First-principles data

DD-r2SCANH gives cubic CuInC₄N₄ (space group No. 215) a calculated direct gap E_g,dir of 6.751 eV.

AM05 predicts that cubic CrAl₄ (space group No. 229) has a softest optical mode frequency at q = 0 (negative if unstable) of -59.52 cm-1.

r2SCAN+D4 gives hexagonal Cs₃AuO (space group No. 194) an average electronic part of the relative permittivity of 4.305 and a n_∞ (orientational average) of 2.075.

DFT-LDA gives rhombohedral MgLaLuSiO₆ (space group No. 146) (remark: doubtful: it includes the strain energy of another functional's geometry) a formation energy of -3.5 eV/atom.

DFT (PBEsol) predicts that cubic HfCo₃B (space group No. 221) has a formation energy of -0.5 eV/atom.

MACE-MPA-0 (machine-learned potential) predicts that trigonal Ru₃Ir₂Ag (space group No. 156) (remark: without LO-TO splitting) has a top zone-centre optical mode of 192 cm-1.

HSE06@PBE gives hexagonal K₃As (space group No. 194) a calculated direct gap E_g,dir of 0.842 eV.

optB88-vdW predicts that CrB4 (space group Pnnm) (remark: doubtful: it includes the strain energy of another functional's geometry) has a formation energy of -0.3 eV/atom.

rev-vdW-DF2 predicts that cubic MgLaScIn (space group No. 216) has an average volume per atom of 27 Å^3/atom.

PBEsol+SOC predicts that orthorhombic ordered Si₀.₃₇₅Ge₀.₆₂₅ (space group No. 38) (remark: doubtful: the gap is so narrow that the bands may be crossed or inverted) has a calculated E_gap of 0.1 eV.

In experiments on PtSn2 (Fm-3m), the volume is 22.19 Å³/atom (diffraction). SCAN predicts that fluorite-type PtSn₂ (space group No. 225) has an average volume per atom of 22 Å^3/atom.

M06-2X gives hexagonal NaBeAs (space group No. 187) a calculated E_gap of 3.1 eV.